{"compound": "SnZnO₂ (tin zinc oxide)", "space_group": "P3m1, No. 156", "method": "DFT-PBEsol", "crystal density [g/cm³]": 6.055, "mean NN distance [angstrom]": 2.062, "cell parameter a [angstrom]": 3.296, "c-axis lattice parameter [angstrom]": 18.90, "average of the 4 shortest interatomic distances from the Sn site [angstrom]": 2.336}
{"compound": "Ge₃Sn₃N₈", "space_group": "R3, No. 146", "method": "DFT-PBE", "crystal density [g/cm³]": 6.023, "mean NN distance [angstrom]": 1.911, "cell parameter a [angstrom]": 10.19, "c-axis lattice parameter [angstrom]": 6.313, "average of the 4 shortest interatomic distances from the Sn site [angstrom]": 2.038}
{"compound": "Pb2HfTiO6", "space_group": "P4/mmm", "method": "DFT-PBEsol", "crystal density [g/cm³]": 9.335, "mean NN distance [angstrom]": 2.140, "cell parameter a [angstrom]": 4.048, "c-axis lattice parameter [angstrom]": 8.000, "average of the 6 shortest interatomic distances from the Hf site [angstrom]": 2.046}
{"compound": "AgNO₂", "space_group": "Imm2, No. 44", "expt.": "density 4.45 g/cm³ (293 K), a = 3.528, b = 6.172, c = 5.181 Å (diffraction, on the paper's own axes)", "method": "DFT-PBEsol", "crystal density [g/cm³]": 4.799, "mean NN distance [angstrom]": 1.488, "c-axis lattice parameter [angstrom]": 4.988}